Computed values

Q: What does DFT-PBEsol give for orthorhombic Hf2PbBaO6 (space group Amm2)?
A: The computed energy gap is 3.65 eV.

Task: estimate the WC result for cubic SnAu3 (space group Fm-3m).
Answer: computed energy gap 0.00 eV

Task: estimate the DFT-HSE06 result for monoclinic NbNaO3 (space group Pm).
Answer: computed energy gap 3.35 eV
Experiment gives NbNaO3 (Pbcm) a band gap of 3.4 eV (photoconductivity).

Q: What does optB88-vdW give for hexagonal ReMoS2Se2 (space group P-6m2) (biaxially strained by +3.6% in the (0001) plane)?
A: The computed energy gap is 0.00 eV.

Task: estimate the HSE06@PBE result for Mg4SnSiO8 (space group F-43m) (-2.4% biaxial strain in the (001) plane).
Answer: computed energy gap 5.11 eV

Task: estimate the DFT-PBE result for PtPd2NiSi4 (space group Pm) (+1.5% uniaxial strain along [010]).
Answer: computed energy gap 0.00 eV

Task: estimate the HSE06@PBE result for rhombohedral Zn2SeTe (space group R3m) (uniaxially strained by +2% along [0001]).
Answer: computed energy gap 1.28 eV
In the lab, unstrained ZnSe0.5Te0.5 (alloy, F-43m) shows a band gap of 2.12 eV.

Task: estimate the DFT-PBEsol result for rhombohedral FeF3 (remark: not the ground state).
Answer: computed energy gap 0.19 eV

Q: What does PBE+D3(BJ) give for cubic AgF2 (space group Fm-3m)?
A: The computed energy gap is 0.00 eV.
Experimentally, AgF2 (alpha-AgF2, Pbca) has a band gap of 2.2 eV (ceramic, spectroscopic ellipsometry).

Task: estimate the rev-vdW-DF2 result for cubic InBr (space group Pm-3m).
Answer: computed energy gap 0.96 eV
In the lab, InBr (Cmcm) shows a band gap of 2.13 eV (an indirect exciton gap, at 2 K, by wavelength-modulated absorption, on a single crystal).

Q: What does DFT (LDA) give for tetragonal ZrHfO4 (space group P-4m2) (under uniaxial strain of +1.6% in the [110] direction, other dimensions fixed)?
A: The computed energy gap is 4.07 eV.

Task: estimate the HSE06@PBE result for orthorhombic Zn2MgO3 (space group Cmc2_1) (+1.5% [010]/[100] shear strain).
Answer: computed energy gap 3.58 eV
Measurements on Zn2MgO3 (alloy, P63mc) find a band gap of 3.99 eV (film, optical transmission).